Formula; Space group; lab value; Theory; Result
U2MnO6; No. 71; -; r2SCAN+rVV10; net magnetization 0.00 μB per atom
BiLa3Se3; No. 161; -; r2SCAN+rVV10; net magnetization 0.00 μB per atom
SnMgAg4Te4; No. 99; -; HSEsol; formation enthalpy -0.31 eV/atom
ThAgPO; P4/nmm; -; DFT-r2SCAN; "calculated density 9.20 g/cm^3; energy relative to competing phases -13 meV per atom; cohesive energy of the solid 5.83 eV/atom"
PtSrSi; No. 198; -; DFT-PBE; net magnetization 0.00 μB per atom
OsFeBa3O7; No. 107; -; r2SCAN+U; "largest atom-resolved magnetic moment 3.84 Bohr magnetons; magnetization 0.00 T; ferromagnetic stabilization energy relative to the lowest competing magnetic order -159 meV per magnetic atom"
NbBaO2N; No. 99; NbBaO2N (alloy, Pm-3m): band gap 1.7 eV; r2SCAN+rVV10; calculated electronic band gap 1.59 eV
SnAg2Te3; No. 9; SnAg2Te3 (phase not stated): band gap 0.08 eV (thermal gap, transport); r2SCAN+rVV10; calculated electronic band gap 0.09 eV
GaBaKTe5; No. 140; -; DFT-HSE06; calculated electronic band gap 0.89 eV
Bi2LiNa5; No. 187; -; r2SCAN+rVV10; formation enthalpy -0.51 eV/atom
ReCeB2; No. 62; -; DFT-r2SCAN; bulk modulus K 207 GPa
Lu5Ni2Sb; I4/mcm; -; DFT-r2SCAN; cell volume per atom 22.4 Å³/atom